First-principles data

Ba2TiRuO6 (No. 225), +4.5% shear, axes [110] and [001] | MACE-MPA-0 (machine-learned potential) | energy relative to the unstrained cell 7.721 meV/atom | shear stress 4.162 GPa
SnO, 2D sheet, uniaxial strain εxx = +1%, x ∥ shortest lattice vector | LDA | calculated smallest direct gap 3.156 eV
Sn8C7Ge (No. 156), (0001)-plane biaxial strain: +0.8% | rev-vdW-DF2 | volume 17.8 Å³ per atom
Ag3CuIn8 (No. 21), -2.4% axial strain in the [100] direction | r²SCAN | lattice constant a 5.451 Å | lattice constant b 9.549 Å | lattice constant c 9.942 Å | density 8.380 g/cm³ | mean distance to the nearest neighbour 2.846 Å | shortest distance from Cu to its first shell of neighbours 2.725 Å
Y2O3 (No. 167), (0001) biaxial strain, ε∥ = +1.5%, ε⊥ = 0 | GGA-PBE (remark: doubtful) | hole mass (harmonic mean over directions) 2.407 m_e
CuBiNF (P3m1) | rev-vdW-DF2 | hole mass (harmonic mean over directions) 2.261 m_e
GaS, 2D sheet | HSE | ionization potential 6.77 eV
ScFeGe (No. 189), (10-10)-plane biaxial strain: +0.5% | GGA-PBE | calculated band gap 0.00 eV
Ga3AsSb2 (No. 119), uniaxial ε_[001] = +2.4%, ε⊥ = 0 | r²SCAN (remark: doubtful: differences from other cells or methods may come from unequal k-meshes, smearings or other settings; without LO-TO splitting) | top optical phonon 237 cm⁻¹
FePdCo2 (No. 139), (001)-plane biaxial strain: +2.4% | GGA-PBEsol | calculated band gap 0.00 eV
Nb3SnS8, 2D sheet | LDA | density of states within about 0.2 eV of the Fermi level 0.478 states/eV per atom
low cristobalite (SiO2) | GGA-PBEsol (remark: doubtful) | volume 14.6 Å³ per atom [expt.: volume = 14.40 Å³/atom (338 K, diffraction)]
Mo2Ta2Se3Te5, 2D sheet, same cell size and shape as Mo2V2Se3Te5 | PBE+D3(BJ) (remark: doubtful) | work function 4.56 eV
CdCl2 (No. 186) | HSE | calculated band gap 4.94 eV [expt.: CdCl2 (phase not stated): band gap = 6.7 eV (35 K, approximate, onset of interband transition above exciton peak, reflectance)]
MnFePtNi (No. 47) | GGA-PBEsol | density of states within about 0.4 eV of the Fermi level 0.903 states/eV per atom | largest spin moment on one atom 3.013 μB
Sn2Pb2CGe3 (R3m) | r²SCAN | density of states within about 0.2 eV of the Fermi level 0.146 states/eV per atom